First-principles data

Experiment gives Mg2Si (Fm-3m) a bulk modulus of 57 GPa. Mg2Si in Fm-3m was studied in PET-OMAD-S (machine-learned potential), where its bulk modulus equals 52 GPa.

ordered Si₀.₅Ge₀.₅ in P3m1 (+1.5% biaxial strain in the (0001) plane) was studied in GGA-PBEsol, where its volume equals 22.0 Å³/atom.

Within vdW-DF-cx, ordered Zr₀.₅Ti₀.₅Ge in P6̄m2 (started as P-6m2) is found to have a density of states within about 0.2 eV of the Fermi level of 0.220 states/eV per atom and a mean Fermi velocity of 3.839 10⁵ m/s.

Measurements on InP (F-43m) find a shear modulus of 34 GPa. Measurements on InP (P63mc) find a hole mass of 0.25 m_e (nanostructure, in the basal plane, magneto-photoluminescence up to 29 T). Measurements on InP (zincblende, F-43m) find a Young's modulus of 92 GPa (single crystal, 300 K, any direction within (111) plane, derived from measured elastic constants, ultrasound velocity). wurtzite InP in P63mc was studied in GGA-PBE, where its hole mass (harmonic mean over directions) equals 0.126 m_e, its shear modulus (Hill average) equals 30.92 GPa, its Young's modulus (Hill average) equals 79.04 GPa, its elastic constant C11 equals 104.3 GPa and its elastic constant C12 equals 42.21 GPa.

Experiment gives unstrained CaTiO3 (Pnma) a bulk modulus of 180.6 GPa (X-ray diffraction in a diamond-anvil cell). Within GGA-PBE, CaTiO₃ in Pm3̄m (on the lattice of SrTiO3) is found to have a bulk modulus of 144 GPa.

Within r²SCAN, PTaO₄ in Cmmm (remark: doubtful: the gap is so narrow that the bands may be crossed or inverted) is found to have a computed smallest direct gap of 0.502 eV.

PtNiSi in F4̄3m (+3% biaxial strain in the (110) plane, other dimensions held) was studied in GGA-PBEsol, where its mean distance to the nearest neighbour equals 2.400 Å, its shortest distance from Si to its first shell of neighbours equals 2.396 Å and its longest distance from Si to its first shell of neighbours equals 2.443 Å.

Measurements on ZnGeN2 (Pna21) find a volume of 11.40 Å³/atom (diffraction). orthorhombic ZnGeN₂ in Pna2₁ was studied in r2SCAN+SOC, where its volume equals 11.3 Å³/atom.

orthorhombic NiGe in Pnma (+1.5% shear strain between [001] and [100]) was studied in GGA-PBEsol, where its density of states within about 0.2 eV of the Fermi level equals 0.300 states/eV per atom, its energy relative to the unstrained cell equals 1.107 meV/atom and its shear stress equals 1.771 GPa.

Within DFT-LDA, ordered Hf₀.₂₅Zr₀.₇₅N in Cmmm (remark: doubtful: it includes the strain energy of another functional's geometry) is found to have a formation energy of -2.17 eV/atom.

ordered Ta₀.₅Nb₀.₅W₂.₅Mo₀.₅ in R3m was studied in DFT-LDA (remark: doubtful), where its density of states within about 0.2 eV of the Fermi level equals 0.380 states/eV per atom.

ordered TiPtGe₀.₅Si₀.₅ in Pmn2₁ was studied in SevenNet-0 (machine-learned potential), where its shear modulus (Hill average) equals 20.49 GPa, its Young's modulus (Hill average) equals 58.90 GPa, its Poisson's ratio (Hill average) equals 0.437, its longitudinal speed of sound in a polycrystal equals 4.181 km/s, its transverse speed of sound in a polycrystal equals 1.399 km/s and its elastic Debye temperature equals 190.0 K.

In4SiO8 in C2/m (at 1.5 GPa) was studied in MACE-MPA-0 (machine-learned potential), where its volume equals 13.4 Å³/atom.

ordered Hf₀.₅Zr₀.₅O₂ in P4̄m2 (at 12 GPa) was studied in HSE06@PBE, where its computed band gap equals 6.23 eV.

rhombohedral BaTiO₃ in R3m (-0.8% biaxial strain in the (10-10) plane) was studied in GGA-PBE, where its energy relative to the unstrained cell equals 0.985 meV/atom and its mean in-plane stress, positive in tension equals -1.321 GPa.

YScGaN3 in P3m1 was studied in GGA-PBEsol, where its electron effective mass equals 0.36 m_e.

Within r²SCAN, ordered ZnGe₀.₅Si₀.₅N₂ in P2₁ is found to have a volume of 10.8 Å³/atom.

HfZrNbN₃ in P3m1 was studied in r2SCAN+SOC, where its density of states within about 0.4 eV of the Fermi level equals 0.366 states/eV per atom.

A two-dimensional (2D) nanosheet of HfPtSSe₃ (+1% biaxial strain in its plane) was studied in GGA-PBE (remark: doubtful), where its ionization potential equals 5.45 eV.

Rb2NaSbI6 in P4/mmm (on the lattice of Rb2AgSbI6) was studied in GGA-PBEsol, where its mean distance to the nearest neighbour equals 3.092 Å and its mean distance from the Na site to its 6 nearest neighbours equals 2.996 Å.

In experiments on CoPd (phase not stated), the ordered moment is 2 μB (for Co, neutron diffraction). Within GGA-PBE, CoPd in P6₃/mmc is found to have a density of states within about 0.2 eV of the Fermi level of 1.003 states/eV per atom, a mean Fermi velocity of 3.351 10⁵ m/s, a spin polarisation near the Fermi level of -73.65 % and a largest spin moment on one atom of 1.958 μB.

Si₆Ge₅Sn in P3m1 was studied in GGA-PBEsol, where its volume equals 22.3 Å³/atom.

Within DFT-LDA, Sn₂CGe in P6₃mc (+2% biaxial strain in the (0001) plane) is found to have a volume of 21.5 Å³/atom.

VTa₂NbC₄ in Pmm2 was studied in PET-OMAD-S (machine-learned potential), where its formation energy equals -0.60 eV/atom.